Li₂Si₂S₅ (I-4, No. 82) | r²SCAN | G: 6.6 GPa | Young's modulus E: 14 GPa
Cs₂RbCrO₄ (P2₁, No. 4) | r²SCAN | heat of formation: -2.01 eV per atom
NaCa₉ (P4/mmm, No. 123) | r²SCAN | net spin moment: 0.00 μB/atom
BaRuSi (P4/nmm, No. 129) | r²SCAN | volume: 29.6 Å³/atom
Co₃ZnSn₂ (P6/mmm, No. 191) | r²SCAN | maximum magnetic moment on an individual atom: 1.61 μB | magnetic polarization J: 0.51 T | magnitude of the spin polarization at the Fermi level: 63 % | E(lowest non-FM order) − E(FM): 5 meV per magnetic atom
cubic perovskite CsCdBr₃ | HSEsol | calculated band gap: 1.81 eV [expt.: CsCdBr3 (P63/mmc): optical gap = 4.1 eV (experimental value quoted from earlier work)]
Li₂Fe(SO₄)₂ (P-3, No. 147), double counting: following, kelvin: 600 | PBEsol+DMFT at 600 K, paramagnetic | largest long-lived local moment along one axis in paramagnetic DMFT: 3.9 μB | largest equal-time local moment along one axis in DMFT: 3.90 μB
Ca₂PbO₄ (Pbam, No. 55) | r2SCAN+rVV10 | density: 6.10 g cm⁻³ | formation energy with respect to competing phases: -46 meV per atom | E_coh: 5.11 eV per atom
LiFeSiO4 (I-4) | r2SCAN+rVV10 | calculated band gap: 2.52 eV
EuIr₂BeSi (I4mm, No. 107) | PBE | B0: 98 GPa
BPO₄ (P-43n, No. 218), gap: G0W0, wavelength: 157, thickness: 500 | r2SCAN with independent particles and G0W0's gap | polarization anisotropy of the absorption onset: 0.00 eV | absorption coefficient at 157 nm: 0.00 per μm | independent-particle electronic dielectric constant: 2.08 | Abbe number Vd: 128.3 [expt.: BPO4 (tetragonal I-4): electronic permittivity = 2.7 (single crystal, in the basal plane, 300 K, FTIR reflectivity)]
Be₃P₂ (I-42d, No. 122), treated as non-magnetic | r²SCAN | G: 78 GPa | Young's modulus E: 182 GPa
La₃EuIr₂Si₆ (P6/mmm, No. 191) | r²SCAN | maximum magnetic moment on an individual atom: 6.72 μB | magnetic polarization J: 0.00 T | magnitude of the spin polarization at the Fermi level: 0.0 % | E(lowest non-FM order) − E(FM): -4 meV per magnetic atom
Cs₉Ni₈O₁₇ (Cm, No. 8) | r2SCAN+U | heat of formation: -1.22 eV per atom
KBaRuH7 (P-421m) | r²SCAN | density: 3.34 g cm⁻³ | formation energy with respect to competing phases: -22 meV per atom | E_coh: 3.00 eV per atom
He₂CoFeF₆ (P2/m, No. 10) | r2SCAN+U | maximum magnetic moment on an individual atom: 4.06 μB | magnetic polarization J: 0.00 T | E(lowest non-FM order) − E(FM): -205 meV per magnetic atom